## B2 RhAl in Pm3̄m, #221, at a pressure of 6 GPa
PET-OMAD-S (machine-learned potential) results
V/N: 13 Å³/atom

## NiRu in P4/mmm, #123
PET-OMAD-S (machine-learned potential) results
V/N: 12 Å³/atom

## PtAl2 in P-3m1
MACE-MPA-0 (machine-learned potential) results
V/N: 16 Å³/atom
experiment: PtAl2 (Fm-3m): volume = 17.20 Å³/atom (diffraction)

## YB6 in Pm-3m
LDA results
V/N: 9 Å³/atom

## GaAlP₂ in P4̄m2, #115
GGA-PBEsol results
V/N: 20 Å³/atom

## nickeline (NiAs) in P6₃/mmc, #194
r²SCAN results
V/N: 14 Å³/atom
experiment: volume = 14.07 Å³/atom (diffraction)

## antiperovskite Sc₃AlC in Pm3̄m, #221
SevenNet-l3i5 (machine-learned potential) results
V/N: 18 Å³/atom

## B2 ScRu in Pm-3m
rev-vdW-DF2 results
V/N: 16 Å³/atom
experiment: volume = 16.43 Å³/atom (diffraction)

## Ruddlesden-Popper Sr₂TiO₄, ε_biax = -1% in the (001) plane
GGA-PBEsol results
V/N: 13 Å³/atom
experiment: unstrained Sr2TiO4 (I4/mmm): volume = 13.58 Å³/atom (diffraction)

## InAl₂N₂As in I4̄m2, #119
PET-OMat-S (machine-learned potential) results
V/N: 16 Å³/atom

## TaVN₂ in Pmm2, #25
PBE+rVV10L results
V/N: 10 Å³/atom

## BaSr₂Al₃Ge₃H₃ in R3, #146
GGA-PBEsol results
V/N: 19 Å³/atom